Simulation summary

Calculations on a free-standing 2D crystal of InCr$_{2}$FeO$_{4}$Cl$_{4}$ with HSE03 (remark: not the ground state) yield a max. atomic spin moment m$_{s}$ of 4.011 μ_B.
Measurements on CrBr3 (R-3) find an ordered moment of 2.74 μB (rhombohedral layered, for Cr, 6 K, neutron powder diffraction). With r2SCAN meta-GGA, we obtain for CrBr3 (R-3) a max. atomic spin moment m$_{s}$ of 3.046 μ_B.
Calculations on a sheet of Cr2I2ClBr3 with r2SCAN meta-GGA yield a max. atomic spin moment m$_{s}$ of 3.092 μ_B.
In experiments on CaMnO3 (Pnma), the ordered moment is 2.6 μB (perovskite, for Mn, neutron diffraction). With r2SCAN meta-GGA, we obtain for the calcium manganese oxide CaMnO$_{3}$ (#62) (remark: not the ground state) a max. atomic spin moment m$_{s}$ of 2.831 μ_B.
With r2SCAN meta-GGA, we obtain for a Se-for-Cl substitution in CsCl-type KCl (1 in every 16 substituted) (remark: doubtful: two programs disagree under PBEsol) a max. atomic spin moment m$_{s}$ of 0.476 μ_B.
Calculations on a neutral Ge vacancy (site 5 of 6) in Ge6Si (C2/m) (42-atom cell) with PBE0 yield a max. atomic spin moment m$_{s}$ of 0.129 μ_B.
Calculations on a sheet of Zn3CoBr8 with DFT-LDA yield a max. atomic spin moment m$_{s}$ of 2.361 μ_B.
Calculations on a C-for-N substitution in BaSrNBr (#160) (1 in every 7 substituted) with DFT (PBEsol) (remark: doubtful) yield a max. atomic spin moment m$_{s}$ of 0.580 μ_B.
Experiment gives ScFeO3 (R3c) an ordered moment of 3.71 μB (for Fe, roughly, at 5 K). Calculations on LiNbO3-type ScFeO3 (R3c) with DFT (PBE) yield a max. atomic spin moment m$_{s}$ of 3.699 μ_B.
Calculations on NiBrI (R3m) with DFT-LDA yield a max. atomic spin moment m$_{s}$ of 1.192 μ_B.
Calculations on the neutral S vacancy in rock-salt BaS (32 atoms per supercell) with r2SCANh yield a max. atomic spin moment m$_{s}$ of 0.020 μ_B.
With DFT (PBE), we obtain for a K-for-Ba substitution in BaSrCuO$_{2}$Br (#160) (1 in every 4 substituted) a max. atomic spin moment m$_{s}$ of 0.149 μ_B.